First-principles data

Ga₂InSb₂ (space group P-3m1) by HSE06 => cell volume per atom 27.6 Å^3/atom
Sc₂PAs (space group R-3m) by PBEsol => cell volume per atom 19.0 Å^3/atom
magnesium metasilicate (MgSiO₃) (space group R32), at 6 GPa by SCAN => cell volume per atom 8.4 Å^3/atom [measured: MgSiO3 (Pbca) at ambient pressure: volume 10.43 Å³/atom (diffraction)]
Ti₂W₂C₃ (space group C2/m) by HSE06 => cell volume per atom 11.1 Å^3/atom
white elemental phosphorus (space group P-1), at 1 GPa by r²SCAN+D3(BJ) => cell volume per atom 23.9 Å^3/atom [measured: P (P-1) at ambient pressure: volume 26.47 Å³/atom (158 K, diffraction)]
OsNi₅ (space group Cmmm) by r²SCAN+rVV10 => cell volume per atom 10.9 Å^3/atom
Cr₂CSn (space group P6₃/mmc) by PBEsol => cell volume per atom 12.5 Å^3/atom
pirquitasite (AZTS) (space group I-4), at 8 GPa by HSE06 => cell volume per atom 20.9 Å^3/atom
Zr₃Au₂In (space group P4/mmm) by HSE03+SOC => cell volume per atom 20.2 Å^3/atom
ZnCo₂Ga (space group Fm-3m) by rev-vdW-DF2 => cell volume per atom 11.7 Å^3/atom
Y3Au3Ag3Al2Ga (space group Imm2), +1.2% uniaxial strain along [001] by HSE06 => cell volume per atom 19.7 Å^3/atom
Sr₂FeO₃ (space group Immm) by HISS (remark: doubtful) => cell volume per atom 14.9 Å^3/atom
selenium disulphide (SeS₂) (space group C2), +1% uniaxial strain parallel to [010] by r²SCAN+D3(BJ) => cell volume per atom 25.6 Å^3/atom
Cs4Br3I (space group Cmmm) by BEEF-vdW => cell volume per atom 54.6 Å^3/atom
Cs₂TlCl₃ (space group Immm), (001) in-plane biaxial strain of +1.5% by PET-OMAD-S+D3(BJ) (machine-learned potential) => cell volume per atom 36.2 Å^3/atom
HgSn₂Se₂Te (space group P3m1) by PET-OMAD-S (machine-learned potential) => cell volume per atom 26.4 Å^3/atom